B-type scandium sesquioxide (space group C2/m), substitutional vanadium impurity at the Sc site (site 3 of 3), 1/12 substitution by revM11 => theoretical energy gap between occupied and unoccupied states 9.954 eV, total spin magnetic moment of the cell 2 Bohr magnetons, maximum site-projected spin moment 1.867 Bohr magnetons
dicopper tin trisulfide (space group Imm2), (010) slab, 22.8 Å slab by HSE => ionization potential (IP) 5.38 eV [experiment: Cu2SnS3 (Cc): ionisation energy = 5.18 eV (powder, photoemission yield spectroscopy)]